Computed values

According to PBE+rVV10L, NbMoSe2Te2 in P-6m2 has a density of states within about 0.4 eV of the Fermi level of 0.509 states/eV per atom.

In experiments on CrAs (Pnma), the ordered moment is 1.7 μB (orthorhombic MnP-type, powder, for Cr, neutron diffraction). At the DFT-PBE level, CrAs in Pnma shows a density of states within about 0.4 eV of the Fermi level of 0.579 states/eV per atom, a spin polarisation near the Fermi level of 6.95 % and a largest spin moment on one atom of 2.351 μB.

In the lab, MnGa4 (Im-3m) shows an ordered moment of 0.8 μB (for Mn, at 1.5 K, by neutron powder diffraction, on a polycrystal). According to TPSS, MnGa4 in Im-3m has a density of states within about 0.4 eV of the Fermi level of 0.308 states/eV per atom and a largest spin moment on one atom of 1.393 μB.

At the RPBE level, PtAu2Ga3 in C2 (remark: doubtful: the k-mesh, or the interpolation on it, may be too coarse) shows a density of states within about 0.4 eV of the Fermi level of 0.281 states/eV per atom.

At the DFT-PBEsol level, a neutral V_Ti center in CaTiB4C4 in P4/m (periodic cell with 40 atoms) shows a density of states within about 0.4 eV of the Fermi level of 0.168 states/eV per atom.

According to DFT-PBE, antifluorite Mg2Pb (remark: doubtful) has a density of states within about 0.4 eV of the Fermi level of 0.165 states/eV per atom.

According to rev-vdW-DF2, Br substituting for Te (next to 3 Mo) in ZrMoTe4 in P-6m2 (2.78% Br) has a density of states within about 0.4 eV of the Fermi level of 0.439 states/eV per atom.

According to r²SCAN+rVV10, MnP-type PdGe in Pnma has a density of states within about 0.4 eV of the Fermi level of 0.249 states/eV per atom.

According to DFT (LDA), a Ta_Sc center in ScHf5 in P-62m (substituted fraction x = 1/6) has a density of states within about 0.4 eV of the Fermi level of 0.867 states/eV per atom.

According to DFT-r2SCAN, Pb substituting for Ti (next to 6 C) in Ti2CN in R-3m (25% Pb) has a density of states within about 0.4 eV of the Fermi level of 0.123 states/eV per atom.

At the rVV10 level, a neutral Cl vacancy (site 1 of 2) in Ru2Cl3Br3 in Amm2 (32-atom cell) (remark: doubtful: the average over energy may be far from the value at the Fermi level itself, and can even change the other way) shows a density of states within about 0.4 eV of the Fermi level of 0.637 states/eV per atom.

According to DFT-PBE, a Pb_Ti center in HfTiN2 in Pmmn (substituted fraction x = 1/8) has a density of states within about 0.4 eV of the Fermi level of 0.357 states/eV per atom.